Computed values

We ran HSE06@PBE on HfZr3O8 (P-4m2) (-3% uniaxial strain along [110]) and found that its calculated smallest direct gap is 6.132 eV.
When ScPb₂TaO₆ (No. 25) is calculated with GGA-PBE, the calculated smallest direct gap is 2.728 eV.
We ran optB86b-vdW on MgCd₂SnO₄ (No. 38) ([010] axis strained uniaxially by -1%) and found that its calculated smallest direct gap is 0.576 eV.
When ordered Sc₀.₅In₀.₅N (No. 156) (ε_biax = -2% in the (0001) plane) is calculated with revPBE+D3(BJ)-ATM, the calculated smallest direct gap is 1.544 eV.
When ordered In₀.₂₅Ga₀.₅Sc₀.₂₅N (No. 156) ([0001] axis strained uniaxially by +1%) is calculated with HSEsol, the calculated smallest direct gap is 2.164 eV.
We ran HSE06@PBE on Hf3ZrSe8 (I-42m) and found that its calculated smallest direct gap is 1.612 eV.
When monoclinic ZnWO₄ (+1.5% [100]/[010] shear strain) is calculated with GGA-PBE, the calculated smallest direct gap is 2.874 eV.
When Cs₃YbF₆ (No. 225) is calculated with AM05 (remark: 4f levels left out), the calculated smallest direct gap is 6.054 eV.
When NaTaSeS (No. 187) is calculated with GGA-PBE, the calculated smallest direct gap is 1.035 eV.
We ran LDA on Ge₇Si₅ (No. 8) and found that its calculated smallest direct gap is 0.624 eV.
When ordered PbZr₀.₅Ti₀.₅O₃ (No. 160) ([0001] axis strained uniaxially by -3%) is calculated with PBE0, the calculated smallest direct gap is 4.808 eV.
We ran HSE on CaCrO₄ (No. 141) and found that its calculated smallest direct gap is 3.598 eV.
When ordered InGa₀.₅Al₀.₅O₃ (No. 146) (biaxially strained by -4.5% in the (0001) plane, cell otherwise fixed) is calculated with HSE06@PBE, the calculated smallest direct gap is 4.415 eV.
When ZrGeSiO6 (P2) (at 5 GPa) is calculated with HSE06@PBE, the calculated smallest direct gap is 6.633 eV.
We ran HSE06@PBE on 2H-SiC (P63mc) and found that its calculated smallest direct gap is 5.059 eV. Experimentally, SiC (3C, F-43m) has a smallest direct gap of 6.0 eV (298 K).
When ordered Mg₀.₅Zn₀.₅O (No. 8) (uniaxial ε_[100] = +1.5%, ε⊥ = 0) is calculated with LDA, the calculated smallest direct gap is 1.767 eV. Experiment gives Mg0.5Zn0.5O (alloy, P63mc) a band gap of 4.5 eV (film).
When ordered CdS₀.₂₅Se₀.₅Te₀.₂₅ (No. 25) ([010] axis strained uniaxially by -2%) is calculated with HSE, the calculated smallest direct gap is 1.059 eV.
We ran PBE0@PBE on CO₂ (No. 136) (P = 4 GPa) and found that its calculated smallest direct gap is 3.657 eV.
When wurtzite BeTe (P63mc) (-1.5% biaxial strain in the (0001) plane) is calculated with GLLB-SC, the calculated smallest direct gap is 4.149 eV. When unstrained BeTe (F-43m) is measured, the smallest direct gap is 4.1 eV (298 K).
We ran GGA-PBE on BaHfS₃ (No. 156) and found that its calculated smallest direct gap is 1.707 eV.
When wurtzite GaN (P63mc) (+0.5% biaxial strain in the (0001) plane) is calculated with GW (G0W0@PBE), the calculated smallest direct gap is 3.060 eV. In experiments on unstrained GaN (2H, P63mc), the band gap is 3.4 eV.
We ran GGA-PBEsol on ordered CdS₀.₆Se₀.₄ (No. 160) ([0001] axis strained uniaxially by -0.75%) and found that its calculated smallest direct gap is 0.601 eV.
When YGaN2 (I41/amd) is calculated with HSE06@PBE, the calculated smallest direct gap is 2.813 eV.
We ran HSE06@PBE on GeZnSSe (No. 187) (P = 3 GPa) and found that its calculated smallest direct gap is 0.952 eV.
We ran GLLB-SC on Ga₃P₂As (No. 156) (biaxially strained by +1.6% in the (0001) plane, cell otherwise fixed) and found that its calculated smallest direct gap is 1.898 eV.
We ran LDA on Cu₃TaSe₂S₂ (No. 35) (ε_biax = -1% in the (001) plane) and found that its calculated smallest direct gap is 2.028 eV.
When SnSi7C8 (P3m1) (+3% uniaxial strain along [11-20]) is calculated with r²SCAN, the calculated smallest direct gap is 2.632 eV.
We ran PW91 on LuYAl₂O₆ (No. 123) and found that its calculated smallest direct gap is 3.212 eV.
When Al₂NP (No. 115) (cell parameters taken from Ga₂NP) is calculated with GGA-PBE, the calculated smallest direct gap is 1.187 eV.
When Cs₂LiYCl₆ (No. 225) (P = 4 GPa) is calculated with GGA-PBEsol, the calculated smallest direct gap is 4.731 eV. In experiments on Cs2LiYCl6 (Fm-3m) at ambient pressure, the band gap is 7.5 eV (estimate from optical spectroscopy).
When Sc₂GaN₃ (No. 123) (cell parameters taken from Sc₂AlN₃) is calculated with AM05 (remark: doubtful: the gap is so narrow that the bands may be crossed or inverted), the calculated smallest direct gap is 0.054 eV.
When ScYAl₂O₆ (No. 164) is calculated with LDA, the calculated smallest direct gap is 4.425 eV.